{"formula": "tetragonal SrSnO3", "sg": "I4/mcm", "case": "at 7.5 GPa", "xc": "MACE-MPA-0 (machine-learned potential)", "V/N [A^3/atom]": 13, "measured": "SrSnO3 (Pnma) at ambient pressure: volume = 13.07 Å³/atom (diffraction)"}
{"formula": "F4LuRb", "sg": "No. 166", "xc": "PBE", "ΔHf [eV/atom]": -3.6}
{"formula": "rocksalt AgF", "sg": "No. 225", "case": "biaxial ε∥ = -1%, (110) plane", "xc": "PBEsol", "average Fermi velocity [10⁵ m/s]": 2.168, "strain energy Es [meV atom⁻¹]": -0.197, "avg. in-plane stress (+ = tension) [GPa]": 0.114}
{"formula": "ordered YSc1.5Ga0.5N3", "sg": "No. 12", "xc": "r2SCAN", "GH [GPa]": 109.3, "Hill Young's modulus EH [GPa]": 275.4}